Calculated properties

[GGA-PBE] B4AlSb2As3 (space group No. 44): formation energy = 0.20 eV/atom
[PBE+D3(BJ)] sodium lithium cadmium chloride Na2Li4CdCl8 (space group No. 139) (remark: doubtful: it includes the strain energy of another functional's geometry): formation energy = -1.77 eV/atom
[PET-OMat-S (machine-learned potential)] Sr3GaN3 (space group P63/m): formation energy = -0.68 eV/atom
[r²SCAN] CrNb2CN2 (space group Imm2): formation energy = -0.85 eV/atom
[DFT-LDA] Tl3VSe3S (space group No. 160) (remark: doubtful: it includes the strain energy of another functional's geometry): formation energy = -0.49 eV/atom
[GGA-PBEsol] ordered Sn0.25Si0.75O2 (space group No. 47): formation energy = -2.39 eV/atom
[LAK] titanium chromium nitride Ti3Cr2N5 (space group No. 12) (remark: doubtful: it includes the strain energy of another functional's geometry): formation energy = -1.34 eV/atom
[PBEsol+D3(BJ)] ordered Mg0.2Cd0.6Zn0.2Te (space group No. 160) (remark: doubtful: it includes the strain energy of another functional's geometry): formation energy = -0.29 eV/atom
[PET-OMat-S (machine-learned potential)] Nb3AsP2 (space group Cm): formation energy = -0.87 eV/atom
[GGA-PBEsol] zirconium titanium nitride ZrTi2N3 (space group No. 164): formation energy = -1.92 eV/atom
[vdW-DF-cx] Co4SiGe3 (space group R3): formation energy = -0.31 eV/atom
[GGA-PBEsol] VW2Si4Ge2 (space group No. 8): formation energy = -0.34 eV/atom
[GGA-PBEsol] ordered AlP0.25As0.5Sb0.25 (space group No. 160): formation energy = -0.34 eV/atom
[MACE-MPA-0 (machine-learned potential)] Pb4SnTe4S (space group C2/m): formation energy = -0.42 eV/atom
[DFT-LDA] magnesium cobalt germanide MgCo6Ge6 (space group No. 191) (remark: doubtful: it includes the strain energy of another functional's geometry): formation energy = -0.22 eV/atom
[GGA-PBE] FeB-type YNi (remark: doubtful: it includes the strain energy of another functional's geometry): formation energy = -0.44 eV/atom
[GGA-PBEsol] ordered Ga0.2Al0.8As (space group No. 44) (remark: doubtful: it includes the strain energy of another functional's geometry): formation energy = -0.40 eV/atom
[PET-OMat-S (machine-learned potential)] β-FeB (space group Pnma): formation energy = -0.37 eV/atom [measured: formation enthalpy = -71.2 kJ/mol (powder, 298 K)]
[DFT-LDA] CdI2-type FeBr2 (space group P-3m1) (remark: doubtful: it includes the strain energy of another functional's geometry): formation energy = -0.56 eV/atom [measured: formation enthalpy = -249.8 kJ/mol (298 K)]
[GGA-PBEsol] HfZr2CN2 (space group P3m1): formation energy = -1.67 eV/atom
[PET-OMAD-S (machine-learned potential)] Li2ScAg2 intermetallic (space group No. 12): formation energy = -0.14 eV/atom
[DFT-LDA] HInO2 (space group Pmn21): formation energy = -1.75 eV/atom
[TPSS] yttrium gallium scandium nitride Y3GaSc6N10 (space group No. 6) (remark: doubtful: it includes the strain energy of another functional's geometry): formation energy = -1.68 eV/atom
[PBE+D3(BJ)] ordered Hf0.5Zr0.5NCl (space group No. 160), atomically thin sheet, number of layers: 1: formation energy = -1.94 eV/atom
[PET-MAD-S 1.6 (machine-learned potential)] Ga5P2Sb3 (space group Imm2): formation energy = -0.30 eV/atom
[MACE-MPA-0+D3(BJ) (machine-learned potential)] ordered InTe0.5Se0.5 (space group No. 31), atomically thin sheet, number of layers: 1: formation energy = -0.31 eV/atom
[PBE+D3] Bi2Sb2STeSe4 (space group Pm) (remark: doubtful: it includes the strain energy of another functional's geometry): formation energy = -0.33 eV/atom
[GGA-PBE] LiNiCdIn intermetallic (space group No. 216): formation energy = -0.20 eV/atom
[PBE+D3(BJ)] niobium diselenide (NbSe2) (space group No. 194), atomically thin sheet, number of layers: 1: formation energy = -0.73 eV/atom
[GGA-PBE] cesium selenide Cs2Se3 (space group No. 36): formation energy = -0.84 eV/atom
[GGA-PBEsol] zirconium platinum silicide ZrPtSi2 (space group No. 26): formation energy = -0.66 eV/atom
[r²SCAN] cobalt palladium platinum silicide Co6PdPtSi8 (space group No. 146) (remark: doubtful: it includes the strain energy of another functional's geometry): formation energy = -0.40 eV/atom